Calculated properties

crystal, symmetry, system, method, remark, result, measured
Al₂InB₃N₆, "P31m, No. 157", -, PBEsol, -, ε∞ (isotropic average) 5.571; long-wavelength index of refraction (isotropic average) 2.360; ne − no 0.045, -
TaNb₂WO₈, "Cmm2, No. 35", -, MACE-MPA-0 (machine-learned potential), doubtful: it relaxed to a cell whose proportions differ from the given one's by over 8%, bulk modulus K 171 GPa, -
ZnSiCS, "R3m, No. 160", "(112̄0)-oriented surface, 9.9 Å film", PET-OMat-S (machine-learned potential), -, E_surf 0.7 J/m2, -
hexagonal Pd2Ge, P-62m, -, AM05, -, cell volume per atom 15 A^3/atom, -
cubic barium metastannate, "Pm3̄m, No. 221", -, rigid-ion Morse (force field), -, cell volume per atom 14 A^3/atom, volume 13.87 Å³/atom (diffraction)
NaZnSb, P4/nmm, "(100) surface, 6.6 Å film", WC, -, EA 3.2 eV, -
columbium carbide (NbC), "I4/mmm, No. 139", "nitrogen substituting for carbon (N_{C}), under +1.6% of biaxial strain in the (001) plane, 1 in 16", PBEsol, -, substitution energy -1.4 eV, -
mercury(II) sulfide (HgS), "P6₃mc, No. 186", "fluorine substituting for sulfur (F_{S}) (site 1 of 3), 1 in 18", PBE, doubtful: it includes the strain energy of another functional's geometry, substitution energy -1.4 eV, -
PtTl₂, "I4/mcm, No. 140", "neutral thallium-on-platinum antisite (Tl_{Pt}), 24-atom cell", LDA, -, density of electronic states g(E) within roughly 0.4 eV on either side of the Fermi level 0.463 states/eV per atom, -
HfTaSe₂Te₂, "Pm, No. 6", "ultrathin sheet, 2 layers", LDA, -, density of electronic states g(E) within roughly 0.2 eV on either side of the Fermi level 0.498 states/eV per atom, -
KLaTi₂O₆, "P4/mmm, No. 123", "neutral oxygen-site vacancy (V_{O}) (site 3 of 3), 40-atom cell", LDA, -, average outward movement of the atoms coordinating the defect site 0.219 Å; maximum host-atom displacement 0.219 Å, -
HgInGaSe₄, "C2, No. 5", -, r2SCAN, -, direction-averaged hole mass mh (harmonic mean) 0.293 mₑ; HgIn₂Se₄–HgGa₂Se₄ mixing energy (I4̄ endmembers as reference) -2.001 meV per atom, -
ReSTe, "F4̄3m, No. 216", -, LDA, doubtful: it includes the strain energy of another functional's geometry, formation enthalpy -0.5 eV/atom, -
Ta₃Ge₂Si₄, "C222, No. 21", "(001)-oriented surface, 13.3 Å film", PBE, doubtful, density of electronic states g(E) within roughly 0.2 eV on either side of the Fermi level 0.643 states/eV per atom, -
lithium metagermanate (Li₂GeO₃), "Cmc2₁, No. 36", "(110)-oriented surface, 4.8 Å film", PBE, -, ionization potential (IP) 5.9 eV, -
ordered PtNiGe₀.₅Si₁.₅, "P4mm, No. 99", "antimony substituting for silicon (Sb_{Si}) (next to 4 Ge, 5 Ni and 1 Pt), under -2% of biaxial strain in the (001) plane, 1 in 12", LDA, -, density of electronic states g(E) within roughly 0.4 eV on either side of the Fermi level 0.349 states/eV per atom, -